DFT results

trigonal W3Ta2TiN6 (P3m1) by HSE06 hybrid DFT => calculated band gap 0.0 eV
Si6C4SnGe (Cm) by HSE06 hybrid DFT => calculated band gap 0.0 eV
orthorhombic AuCs2F (Cmcm) by HSE06 hybrid DFT => calculated band gap 0.7 eV
BaRh3Al2 (P6/mmm), on the lattice of BaRh3Sn2 by HISS => calculated band gap 0.0 eV
monoclinic Y4Te3S4 (C2/m) by DFT (PBEsol) => calculated band gap 1.3 eV
ScSn2TaO6 (Amm2) by HSE06 hybrid DFT => calculated band gap 3.2 eV
Ba2ScNbO6 (C2/m), on the lattice of Sr2ScNbO6 by HISS => calculated band gap 5.1 eV
Lu2BiSbO6 (R3), -0.5% biaxial strain in the (0001) plane by SCAN0 => calculated band gap 4.9 eV
tetragonal V2LuLaO8 (I-4m2), (001) plane strained biaxially by +1%, remaining dimensions unchanged by r2SCAN+rVV10 => calculated band gap 3.4 eV
trigonal WAlLaO6 (P312) by HSE06 hybrid DFT => calculated band gap 4.6 eV
tetragonal ordered Mg0.2Cd0.8O (I-4), uniaxially strained by -1.5% along [001] by PBEsol0+SOC => calculated band gap 2.2 eV
monoclinic InCdMgKSe2S2 (C2) by r2SCAN-L => calculated band gap 1.8 eV
MgPtPdSn (F-43m) by HSE06 hybrid DFT => calculated band gap 0.0 eV
rhombohedral SnInAlSrO6 (R3) by HLE17 => calculated band gap 3.8 eV
InAl4As2Sb3 (Cm) by optB88-vdW => calculated band gap 0.9 eV
rhombohedral Al9Y2La (R-3m) by HSE06 hybrid DFT => calculated band gap 0.0 eV
BaZnBO3F (P-6) by HSE06 hybrid DFT => calculated band gap 5.5 eV; vs measured: optical gap = 5.56 eV (UV cut-off)
monoclinic In3ScY2Se6 (C2/m) by HSE06 hybrid DFT => calculated band gap 1.0 eV
orthorhombic AuLaOS (Cmme) by HISS+SOC => calculated band gap 1.6 eV
tetragonal GaNi2Pt (P4/mmm) by HSEsol => calculated band gap 0.0 eV
monoclinic Na3Fr2Cl5 (C2/m) by r2SCAN meta-GGA => calculated band gap 5.0 eV
orthorhombic Cd3NiO4 (Pmmm) by HSE12s => calculated band gap 1.5 eV
tetragonal NiAuMg2 (P4/mmm) by HISS => calculated band gap 0.0 eV
triclinic I8BrCl3 (P1), -2.25% (100) biaxial strain by r2SCAN+D4 => calculated band gap 1.6 eV
trigonal Zn2HgS2Te (P3m1) by HSE06 hybrid DFT => calculated band gap 0.0 eV
monoclinic ordered Mg0.5Cd0.5Te0.5S0.5 (Pm), applied [001]–[010] shear of +1.8% by GW (G₀W₀@r2SCAN) => calculated band gap 2.2 eV
tetragonal CdRb2F2Cl2 (I4/mmm), at a pressure of 3 GPa by DD-RSH-CAM+SOC => calculated band gap 8.1 eV
tetragonal CdSiN2 (I-42d), -1.2% (001) biaxial strain by HSE06 hybrid DFT => calculated band gap 3.1 eV
tetragonal ZnRh4Ge2 (P4/mmm) by optB88-vdW => calculated band gap 0.0 eV
monoclinic In2Te5 (C2/m), uniaxially strained by +0.75% along [010] by r2SCAN+D4 => calculated band gap 0.8 eV
cubic Zr3Sb (Pm-3m), in the Ti3Sb lattice by rSCAN => calculated band gap 0.0 eV
cubic ordered Mg0.75Hg0.25Se (P-43m) by GLLB-SC => calculated band gap 2.6 eV